DFT results

Q: What does AM05 give for Zr4MnFeZn2 in P4/mmm (1 + 1 superlattice)?
A: The computed energy band gap is 0.00 eV.

Q: What does r2SCAN meta-GGA give for A15 V3Ga?
A: The computed energy band gap is 0.00 eV.
As measured, it has a band gap of 0 eV (a metal, no gap).

Task: estimate the HSE06 hybrid DFT result for Ni2Pd2Au in Pmmm (1 + 1 superlattice).
Answer: computed energy band gap 0.00 eV

Q: What does r2SCAN meta-GGA give for Sc3InS6 in R3?
A: The computed energy band gap is 1.80 eV.

Q: What does HSE06 hybrid DFT give for MoW3 in Immm?
A: The computed energy band gap is 0.00 eV.

Task: estimate the HSEsol result for NaSrZnBi in F-43m.
Answer: computed energy band gap 0.40 eV

Q: What does HSE06 hybrid DFT give for IrPtSi2 in Pmc2_1 (3 + 3 superlattice)?
A: The computed energy band gap is 0.00 eV.

Task: estimate the TPSSh result for Cd4MgHgSe4Te2 in Pmn21 (2 + 2 superlattice).
Answer: computed energy band gap 1.15 eV

Task: estimate the DFT-LDA result for Ni2Cu in P-3m1.
Answer: computed energy band gap 0.00 eV

Q: What does r2SCAN meta-GGA give for ordered Hf0.5Ti0.5Nb2 in C2/m (2 + 2 superlattice)?
A: The computed energy band gap is 0.00 eV.

Q: What does DFT-LDA give for LaAg2AlIn in I4mm (1 + 1 superlattice)?
A: The computed energy band gap is 0.00 eV.

Task: estimate the HSE12 result for ordered Hf0.5Zr0.5NiSiGe in Pm (2 + 2 superlattice).
Answer: computed energy band gap 0.00 eV

Task: estimate the DFT-LDA result for hexagonal GaP.
Answer: computed energy band gap 1.17 eV
In the lab, GaP (P63mc) shows a band gap of 2.19 eV (nanostructure, film, 10 K, photoluminescence excitation).

Task: estimate the HSE06 hybrid DFT result for NiSnSb2 in P3m1.
Answer: computed energy band gap 0.00 eV

Task: estimate the HSE06 hybrid DFT result for RuPtCoNi2Al3 in R3m (2 + 2 superlattice).
Answer: computed energy band gap 0.00 eV

Q: What does HSE06 hybrid DFT give for ordered Sr0.5Ca0.5AuZn in Pmc2_1 (1 + 1 superlattice)?
A: The computed energy band gap is 0.00 eV.